Computed values

KAg2AsO4 (I-42m)
functional: r²SCAN+D4
volume: 15.1 Å³ per atom
lab value: volume 15.42 Å³/atom (293 K, diffraction)

ordered Ga$_{0.5}$Al$_{0.375}$In$_{0.125}$P (No. 6)
functional: GFN1-xTB (tight binding)
volume: 22.4 Å³ per atom

CuBiOTe (P4/nmm)
functional: MACE-MPA-0 (machine-learned potential)
volume: 20.0 Å³ per atom

S$_2$SnTe$_2$W (No. 44)
functional: GGA-PBEsol
volume: 27.6 Å³ per atom

Cs2Rb3KBr6 (No. 65)
functional: PBE+D3(BJ)
volume: 35.9 Å³ per atom

Br$_2$CdCsI (No. 123)
functional: MACE-MPA-0 (machine-learned potential)
volume: 38.9 Å³ per atom

MoTaW (No. 156)
functional: PET-OMat-S (machine-learned potential)
volume: 16.6 Å³ per atom

Ta3NbP4 (C2)
functional: GGA-PBEsol
volume: 15.5 Å³ per atom

PbSi$_3$Sn$_4$ (No. 8)
functional: PET-OMat-S (machine-learned potential)
volume: 30.8 Å³ per atom

GeSc$_2$Te$_4$ (No. 119)
functional: MACE-MPA-0 (machine-learned potential)
volume: 29.6 Å³ per atom

ordered Hf$_{0.5}$Zr$_{0.5}$O$_2$ (No. 88)
functional: GGA-PBEsol
volume: 10.9 Å³ per atom

ZrSn3C4 (P-43m)
functional: GGA-PBEsol
volume: 16.0 Å³ per atom

As$_3$O$_{14}$SbSi$_2$ (No. 143)
functional: SevenNet-0 (machine-learned potential)
volume: 13.9 Å³ per atom

ordered AgBr$_{0.25}$Cl$_{0.25}$I$_{0.5}$ (No. 107)
functional: vdW-DF-C09
volume: 26.7 Å³ per atom

TiVSi4 (F222)
functional: PET-OMat-S (machine-learned potential)
volume: 13.5 Å³ per atom

Ge$_2$Si (No. 119)
functional: PET-MAD-S 1.6 (machine-learned potential)
volume: 21.9 Å³ per atom